Simulation summary

* B1 Ga3 Mo2 Zr3 (P6₃/mcm, no. 193): r2SCAN V/N 16.3 Å³/atom
* Sr2ScPaO6 (P21/c): r2SCAN V/N 14.6 Å³/atom
* defect chalcopyrite CdAl₂Se₄ (I-4, no. 82): HSE06 V/N 26.2 Å³/atom; vs expt.: volume = 25.20 Å³/atom (diffraction)
* At6 Cs2 Te1 (Fm-3m, no. 225): r2SCAN V/N 50.0 Å³/atom